Computed values

Cd2Ni3Si [R-3m] by DFT (LDA) -> lowest zone-center optical phonon frequency (negative if imaginary) 111.5 cm⁻¹
chalcopyrite silver aluminium diselenide, ε_[100] = -1%, uniaxial by DFT-r2SCAN -> lowest zone-center optical phonon frequency (negative if imaginary) 26.75 cm⁻¹, mean electronic dielectric constant ε∞ 6.104, isotropically averaged refractive index n(λ → ∞) 2.471 [experiment: unstrained AgAlSe2 (chalcopyrite, I-42d): refractive index = 2.47]
orthorhombic MgCd2S2Se [#44] by DFT-PBEsol -> lowest zone-center optical phonon frequency (negative if imaginary) 48.57 cm⁻¹
WC-type ZrS [P-6m2], -1% biaxial strain in the (10-10) plane by DFT-HSE06 -> lowest zone-center optical phonon frequency (negative if imaginary) 330.4 cm⁻¹
Sn3NO4F3 [R3] by DFT-PBEsol -> lowest zone-center optical phonon frequency (negative if imaginary) 46.07 cm⁻¹, mean electronic dielectric constant ε∞ 3.720, isotropically averaged refractive index n(λ → ∞) 1.929
Ba3Mg2As4 [C2/m], at 4.5 GPa by DFT-PBEsol -> lowest zone-center optical phonon frequency (negative if imaginary) 66.18 cm⁻¹
cubic Co2LiSn [#225] by HSE12s (remark: doubtful: a missing or small moment may come from starting with too little spin, or none) -> lowest zone-center optical phonon frequency (negative if imaginary) 239.8 cm⁻¹
tetragonal Sn2PbSi [#122], ε_[110] = +1%, uniaxial by DFT-PBEsol -> lowest zone-center optical phonon frequency (negative if imaginary) 29.06 cm⁻¹
Ag2ZnSnTe4 [I-4], +2.25% biaxial strain in the (001) plane by PET-OMat-S (machine-learned potential) -> lowest zone-center optical phonon frequency (negative if imaginary) 30.73 cm⁻¹
tetragonal Mg3AuZn2 [#123] by DFT-PBEsol -> lowest zone-center optical phonon frequency (negative if imaginary) 74.94 cm⁻¹
trigonal MgPd3Ag2 [#164] by DFT-PBEsol -> lowest zone-center optical phonon frequency (negative if imaginary) 89.14 cm⁻¹
D022 niobium trialuminide by DFT-r2SCAN -> lowest zone-center optical phonon frequency (negative if imaginary) 174.8 cm⁻¹
rhombohedral KBrCl2 [#166], fixed RbBrCl2 cell by DFT-PBEsol -> lowest zone-center optical phonon frequency (negative if imaginary) 38.35 cm⁻¹, mean electronic dielectric constant ε∞ 3.284, isotropically averaged refractive index n(λ → ∞) 1.812, extraordinary minus ordinary refractive index 0.597
phenacite-type trigermanium tetranitride, (10-10) in-plane biaxial strain of -2% by DFT-PBEsol -> lowest zone-center optical phonon frequency (negative if imaginary) 105.0 cm⁻¹, mean electronic dielectric constant ε∞ 5.097, isotropically averaged refractive index n(λ → ∞) 2.258 [experiment: unstrained Ge3N4 (Fd-3m): refractive index = 2.4 (Brillouin scattering combined with laser ultrasonics)]
tetragonal Cu4Si [#87], ε_[001] = +0.75%, uniaxial by PET-MAD-S 1.6 (machine-learned potential) -> lowest zone-center optical phonon frequency (negative if imaginary) 127.8 cm⁻¹
cubic Ca6HfO8 [#225] by DFT-HSE06 -> lowest zone-center optical phonon frequency (negative if imaginary) 119.4 cm⁻¹
stibnite (diantimony trisulfide), ε_[001] = +1%, uniaxial by rVV10 -> lowest zone-center optical phonon frequency (negative if imaginary) 19.83 cm⁻¹
orthorhombic ZrTiSi2O8 [#21] by DFT-r2SCAN -> lowest zone-center optical phonon frequency (negative if imaginary) 122.7 cm⁻¹, average κL at room temperature 5.509 W/mK, isotopically pure lattice thermal conductivity κ_pure at room temperature, averaged over x, y and z 5.523 W/mK
orthorhombic IrPt2Cu [#47] by DFT-PBEsol -> lowest zone-center optical phonon frequency (negative if imaginary) 98.30 cm⁻¹
orthorhombic HfPd5 [#65], fixed TiPd5 cell by DFT-HSE06 -> lowest zone-center optical phonon frequency (negative if imaginary) 118.9 cm⁻¹
FeCoAl2 [Fm-3m], at 15 GPa by DFT (LDA) -> lowest zone-center optical phonon frequency (negative if imaginary) 279.5 cm⁻¹
rhombohedral LaYBi2 [#166] by MACE-MPA-0 (machine-learned potential) -> lowest zone-center optical phonon frequency (negative if imaginary) 79.36 cm⁻¹
rhombohedral ordered Mg0.4Zn0.6 [#166] by PET-OMat-S (machine-learned potential) -> lowest zone-center optical phonon frequency (negative if imaginary) 52.91 cm⁻¹
cubic ordered Mg0.75Zn0.25O [#215], at a pressure of 4 GPa by DFT-PBEsol -> lowest zone-center optical phonon frequency (negative if imaginary) 175.1 cm⁻¹, average κL at room temperature 38.54 W/mK, isotopically pure lattice thermal conductivity κ_pure at room temperature, averaged over x, y and z 41.77 W/mK
orthorhombic In3AlSbAs3 [#38] by PET-OMat-S (machine-learned potential) -> lowest zone-center optical phonon frequency (negative if imaginary) 38.01 cm⁻¹
orthorhombic La2NiZn [#38], at a pressure of 4.5 GPa by PET-OMat-S (machine-learned potential) -> lowest zone-center optical phonon frequency (negative if imaginary) 64.09 cm⁻¹
HfRh4Zn2Si [P4/mmm] by PET-MAD-S 1.6 (machine-learned potential) -> lowest zone-center optical phonon frequency (negative if imaginary) 97.52 cm⁻¹
rhombohedral Hg4ZnS4Se [#160] by DFT-PBEsol -> lowest zone-center optical phonon frequency (negative if imaginary) 20.27 cm⁻¹
rhombohedral Ba2AsCl [#166] by DFT (LDA) -> lowest zone-center optical phonon frequency (negative if imaginary) 77.65 cm⁻¹
trigonal ordered Al0.25Ga0.75P [#156] by DFT (LDA) -> lowest zone-center optical phonon frequency (negative if imaginary) 62.85 cm⁻¹
tetragonal VPt [#123], (100) in-plane biaxial strain of +4.5%, no out-of-plane cell relaxation by DFT-HSE06 -> lowest zone-center optical phonon frequency (negative if imaginary) 128.6 cm⁻¹
trigonal LiTlGeF6 [#149] by DFT-r2SCAN -> lowest zone-center optical phonon frequency (negative if imaginary) 49.92 cm⁻¹